{"compound": "monoclinic ordered In0.5Al0.5S0.75Se0.25", "space_group": "Pm", "system": "(010) in-plane biaxial strain of -0.75%", "method": "GW (G0W0@PBE)", "computed band gap [eV]": 2.0}
{"compound": "hexagonal Ta4MnS8", "space_group": "P63/mmc", "system": "+2.4% biaxial strain in (0001), no Poisson relaxation", "method": "PBE", "computed band gap [eV]": 0.0, "observed": "unstrained Ta4MnS8 (P63/mmc): band gap 0 eV (metallic, no gap)"}
{"compound": "trigonal TiTaN2", "space_group": "P3m1", "system": "(0001) in-plane biaxial strain of +2.4%", "method": "PBEsol", "computed band gap [eV]": 0.0}
{"compound": "LaScB2O6", "space_group": "R-3", "system": "+1.5% uniaxial strain along [11-20]", "method": "PBEsol", "computed band gap [eV]": 4.7}
{"compound": "hexagonal ordered Ti2In0.5Al0.5C", "space_group": "P-6m2", "system": "(0001) in-plane biaxial strain of +3%", "method": "PBE+SOC", "computed band gap [eV]": 0.0}
{"compound": "rhombohedral RuNiSi4", "space_group": "R-3m", "system": "pressurized to 9 GPa", "method": "PBEsol", "computed band gap [eV]": 0.0}
{"compound": "rhombohedral YSc2In2N5", "space_group": "R-3m", "method": "HSE06", "computed band gap [eV]": 2.5}
{"compound": "orthorhombic Cr2BiBr2I", "space_group": "Pmm2", "method": "HSE06", "computed band gap [eV]": 0.0}
{"compound": "trigonal ordered MoSe1.5Te0.5", "space_group": "P3m1", "system": "-3% biaxial strain in (0001), no Poisson relaxation", "method": "PBE0", "computed band gap [eV]": 1.8, "observed": "MoSe1.5Te0.5 (alloy, P63/mmc): optical gap 1.42 eV (1 layer, photoluminescence peak)"}
{"compound": "WPtS2Se2", "space_group": "Imm2", "method": "r2SCAN", "computed band gap [eV]": 0.0}
{"compound": "orthorhombic CsAlBrF2", "space_group": "Imm2", "method": "PBE", "computed band gap [eV]": 2.9}
{"compound": "monoclinic NiAsSe3", "space_group": "C2/m", "method": "PBE+D2", "computed band gap [eV]": 0.0}